Computed values

Formula  Space group  System  Functional  Remark  Calculated smallest direct gap [eV]  measured
GeTe  -  sheet  r2SCAN+rVV10  -  0.779  -
ordered Si2.5Ge0.5C2  I-4, No. 82  -0.5% biaxial strain in the (001) plane  HSE06@PBE  -  1.738  -
ordered Ge0.5Si2.5N4  Pm, No. 6  +2.4% biaxial strain in the (010) plane, other dimensions held  HSE06@PBE  -  5.065  -
HfZrSe4  -  sheet  HSE06 hybrid DFT  -  1.029  -
LiTaO3  R3c, No. 161  at 12 GPa  PBE0@PBE  -  6.686  LiTaO3 (R3c) at ambient pressure: smallest direct gap = 4.9 eV (298 K)
rock salt MgS  Fm-3m, No. 225  -  GW (G0W0@PBE)  -  4.985  -
CuAu-type In0.5Ga0.5As  -  -  HSEsol  -  0.607  In0.5Ga0.5As (alloy, F-43m): band gap = 0.81 eV
ordered Mg0.5Zn0.5O  R-3m, No. 166  -  HSE06@PBE  -  5.151  Mg0.5Zn0.5O (alloy, P63mc): band gap = 4.5 eV (film)
AlBNP  P-6m2, No. 187  +3% uniaxial strain along [11-20], other dimensions held  PBE0@PBE  -  1.483  -
Bi3SbTe6  -  isolated sheet, -2.4% uniaxial strain along a shortest lattice vector  HSE06@PBE  -  1.560  -
ordered Sn0.125Si0.875C  P3m1, No. 156  -1.2% biaxial strain in the (0001) plane  HSEsol  -  3.290  -
rock salt SrS  Fm-3m, No. 225  at 4.5 GPa  DFT (PBE)  -  2.854  SrS (NaCl type, Fm-3m) at ambient pressure: smallest direct gap = 4.83 eV (single crystal, 2 K, direct gap at X point)
ordered Ga0.75Al0.25As  P-4m2, No. 115  -1% biaxial strain in the (001) plane  PBE0+D4  -  2.277  Ga0.75Al0.25As (alloy, F-43m): band gap = 1.81 eV (film, 300 K, direct, reflectivity)
BeZnSeTe  P3m1, No. 156  +1.5% biaxial strain in the (0001) plane  RPBE  -  1.311  -
Pb2ZrTiO6  I4mm  -1% biaxial strain in the (100) plane  DFT (PBEsol)  -  2.427  -
HfSiC2  P-4m2  -  PBE+SOC  doubtful: the gap is so narrow that the bands may be crossed or inverted  0.062  -
NbOBrI  -  isolated sheet  DFT (PBEsol)  -  0.881  -
Mg2GeSiO6  Cc, No. 9  -1.2% biaxial strain in the (010) plane  HSE06@PBE  -  5.420  -
BN  Fmm2, No. 42  -2.4% biaxial strain in the (010) plane  GW (G0W0@PBE)  -  6.470  BN (hexagonal (h-BN), P63/mmc): smallest direct gap = 6.45 eV (film, doped, 300 K, photocurrent excitation spectroscopy)
BaCaSn2O6  Fm-3m, No. 225  -  HSE06@PBE  -  2.492  -
InGaO3  P63/mmc, No. 194  +1.6% biaxial strain in the (0001) plane, other dimensions held  DFT-LDA  -  1.744  unstrained InGaO3 (β-Ga2O3 type, C2/m): band gap = 3.3 eV (approximate)
Cd3ZnSeTe3  R3m, No. 160  at 1 GPa  SCAN  -  0.712  -
ordered Al0.5Ga0.5As  P3m1, No. 156  on the lattice of AlGaP2  HSE06@PBE  -  2.074  -
BiSbTe3  -  sheet, +3% biaxial strain in its plane  GLLB-SC  -  1.503  -
lead-tin yellow type I (Pb2SnO4)  P42/mbc, No. 135  at 6 GPa  GLLB-SC  -  3.804  -
K2NaBiF6  P4/mmm  -  HSE06@PBE  -  4.501  -
ordered Sc0.5Al0.5N  Cm, No. 8  -  DFT (PBEsol)  -  3.284  -
SrSc2HfO6  R32, No. 155  -  HSE06 hybrid DFT  -  4.470  -
KBiZr2O6  C2/m  +1.5% biaxial strain in the (010) plane  DFT-LDA  -  2.941  -
Li7NbO6  R3, No. 146  -  HSE06@PBE  -  6.112  -
3R-MoSe2  R3m, No. 160  +1% biaxial strain in the (0001) plane  HSE06@PBE  -  1.901  unstrained MoSe2 (P63/mmc): smallest direct gap = 1.42 eV (bulk)
BaSrHf2O6  Fm-3m, No. 225  -1% biaxial strain in the (111) plane  HSE06@PBE  -  5.343  -